Calculated properties

- tetragonal Ca2LaCP (space group P4mm, tetragonal): PET-OMAD-S (machine-learned potential) volume 24.5 Å³/atom
- trigonal LiPdGaH6 (space group P-31c, trigonal): PET-MAD-S 1.6 (machine-learned potential) volume 8.6 Å³/atom
- rhombohedral YAlO3 (space group R3m, rhombohedral): PBE volume 12.1 Å³/atom; vs observed: YAlO3 (P63/mmc): volume 12.34 Å³/atom (diffraction)
- hexagonal MnTe (space group P63/mmc, hexagonal): SCAN (remark: not the ground state; doubtful: it relaxed to a cell whose proportions differ from the given one's by over 8%) volume 24.9 Å³/atom; vs observed: MnTe (Fm-3m): volume 26.73 Å³/atom (diffraction)
- tetragonal HfZrSi2O8 (space group I-4m2, tetragonal), (001) in-plane biaxial strain of +1.6%: PBE volume 11.4 Å³/atom
- monoclinic TlCu7O4 (space group C2/m, monoclinic): MACE-MPA-0 (machine-learned potential) volume 14.9 Å³/atom
- Ti5Al2C3 (space group R-3m), -1% uniaxial strain along [0001]: PBE volume 13.2 Å³/atom
- trigonal Ti2TaCu3 (space group P3m1, trigonal), P = 15 GPa: EAM (force field) volume 13.4 Å³/atom
- TiSi3O8 (space group P-3m1), P3m1 order with 20% unlike pairs: PBEsol volume 18.6 Å³/atom
- In2GaAlO6 (space group P-6m2): LDA volume 11.0 Å³/atom
- rutile NbO2: MACE-MPA-0 (machine-learned potential) volume 12.2 Å³/atom; vs observed: NbO2 (I41/a): volume 11.71 Å³/atom (diffraction)
- Hf2TiWSi8 (space group C222): PET-OMAD-S (machine-learned potential) volume 14.6 Å³/atom
- cubic ZrBr2 (space group Fm-3m, cubic): PBE volume 25.3 Å³/atom
- monoclinic Cd2Zn6S7Se (space group Cm, monoclinic), (010) in-plane biaxial strain of +0.75%: PET-MAD-S 1.6 (machine-learned potential) volume 21.5 Å³/atom
- monoclinic Pb3Zr2TiO9 (space group Pm, monoclinic), (001) in-plane biaxial strain of -2%: SevenNet-0+D3(BJ) (machine-learned potential) volume 14.1 Å³/atom
- hexagonal MoB2 (space group P63/mmc, hexagonal), P = 16 GPa: PW91 volume 8.8 Å³/atom; vs observed: MoB2 (P6/mmm) at ambient pressure: volume 8.27 Å³/atom (diffraction)
- InSnO3Br (space group Pmmm), +2.4% biaxial strain in the (001) plane: PBEsol volume 16.5 Å³/atom
- RePt9 (space group P-6m2), at 3 GPa: PET-OMAD-S (machine-learned potential) volume 14.8 Å³/atom
- tetragonal BaSrHf2O6 (space group P4/mmm, tetragonal), P4/mmm chemical order, 33% hetero-pairs: PBE volume 14.6 Å³/atom
- SnGe3 (space group R3m): PBEsol volume 25.8 Å³/atom
- CuO (space group P63mc): r2SCAN volume 11.1 Å³/atom; vs observed: CuO (C2/c): volume 9.85 Å³/atom (diffraction)
- tetragonal TiVO4 (space group I-4m2, tetragonal): PBEsol volume 10.9 Å³/atom
- orthorhombic Ti3SnO4 (space group Imm2, orthorhombic): GFN1-xTB (tight binding) (remark: doubtful: it relaxed to a cell whose proportions differ from the given one's by over 8%) volume 9.6 Å³/atom
- paraguanajuatite (Bi2Se3), P = 1.5 GPa: MACE-MPA-0+D3(BJ) (machine-learned potential) volume 27.4 Å³/atom; vs observed: Bi2Se3 (R-3m) at ambient pressure: volume 28.38 Å³/atom (diffraction)
- orthorhombic BPO4 (space group I222, orthorhombic): PBE+D3(BJ) volume 11.7 Å³/atom; vs observed: BPO4 (P3121): volume 9.48 Å³/atom (diffraction)
- monoclinic Ba5Fe2Cr3O14 (space group Cm, monoclinic): PBE+U volume 14.7 Å³/atom
- monoclinic KFeTe2 (space group C2/c, monoclinic): PBE volume 33.8 Å³/atom
- CdZnTe2 (space group P-4m2), +1.2% biaxial strain in the (110) plane: PBE+D3(BJ) volume 31.6 Å³/atom
- FeCoPdNi (space group Pmmm): SevenNet-0 (machine-learned potential) volume 12.3 Å³/atom
- rhombohedral BaB2ZrO6 (space group R-3, rhombohedral), (0001) in-plane biaxial strain of -2%: PET-OMAD-S+D3(BJ) (machine-learned potential) volume 12.7 Å³/atom; vs observed: unstrained BaB2ZrO6 (R3c): volume 13.07 Å³/atom (diffraction)
- tetragonal Na2SnPbI6 (space group P4/mmm, tetragonal), P = 6 GPa: PET-OMAD-S (machine-learned potential) volume 37.3 Å³/atom
- cubic NiAl2 (space group Fm-3m, cubic): SevenNet-0 (machine-learned potential) volume 14.9 Å³/atom